[DFT (PBEsol)] ordered Mg₀.₂Hg₀.₄Zn₀.₄Te [No. 160]: lowest Γ-point phonon frequency excluding acoustic modes (imaginary reported as negative) = 17.34 cm^-1, lattice contribution to the thermal conductivity normal to the c axis at 300 K = 2.215 W/(m K)
[vdW-DF2] Sn₂Ge₄SiC [No. 42], under uniaxial strain of +0.8% in the [001] direction: atomic volume = 25.0 Å^3/atom
[hybrid DFT (HSE06)] Ag2CdSiSeTe3 [Cm] (remark: without LO-TO splitting): highest-frequency Γ mode without LO–TO splitting = 384 cm^-1
[HISS] FeNb₅ [No. 123]: magnetic moment per atom = 0.02 μB/atom
[DFT (r2SCAN)] Bi₂Al₂Ca [No. 166]: mass per unit volume = 5.594 g/cm3, mean NN distance = 2.796 angstrom, a-axis lattice constant = 4.423 angstrom, c-axis length = 26.91 angstrom, mean bond length between the Bi site and its 3 nearest neighbours = 2.795 angstrom
[DFT (PBEsol)] Bi₂O₂Te (bismuth oxytelluride) [No. 139], under uniaxial strain of +3% in the [001] direction, other dimensions fixed: lowest Γ-point phonon frequency excluding acoustic modes (imaginary reported as negative) = 42.31 cm^-1
[HSE12] Pt₅CdAs [No. 123], using the CdPt₅P cell parameters: calculated energy band gap = 0.00 eV
[DFT (r2SCAN)] SnIrCoMn [No. 47] (remark: doubtful: it relaxed to a cell whose proportions differ from the given one's by over 8%): electronic DOS in a window of about ±0.2 eV centered on the Fermi energy = 0.375 states/eV per atom, Fermi-surface average of vF = 3.868 10⁵ m/s, spin polarization around the Fermi energy = 29.38 %, polycrystalline shear modulus in the Voigt-Reuss-Hill approximation = 70.93 GPa, isotropic Young's modulus in the Voigt–Reuss–Hill (VRH) scheme = 187.0 GPa, max. atomic spin moment ms = 3.771 Bohr magnetons
[DFT (PBEsol)] ordered Ba₀.₅Ca₀.₅As [No. 187], under uniaxial strain of +2% in the [11̄00] direction, other dimensions fixed: strain-induced change in total energy = 2.673 meV per atom, tension-positive uniaxial stress = 1.454 GPa
[hybrid DFT (HSE06)] Ga₂InBP₄ [No. 160], biaxially strained by +0.5% in the (0001) plane: calculated minimum direct band gap = 0.839 eV, strain-induced change in total energy = 0.561 meV per atom, average in-plane stress (tensile positive) = 0.921 GPa
[DFT (r2SCAN)] RbMgCl₃ [No. 221]: atomic volume = 24.9 Å^3/atom [experiment: RbMgCl3 (P63/mmc): volume 25.54 Å³/atom (diffraction)]
[PET-OMat-S (machine-learned potential)] MgGeN₂ (magnesium germanium nitride) [No. 122]: polycrystalline shear modulus in the Voigt-Reuss-Hill approximation = 80.59 GPa, isotropic Young's modulus in the Voigt–Reuss–Hill (VRH) scheme = 203.7 GPa, elastic stiffness coefficient c11 = 233.2 GPa, elastic stiffness coefficient c12 = 86.03 GPa, elastic stiffness coefficient c13 = 121.8 GPa, elastic stiffness coefficient c33 = 170.3 GPa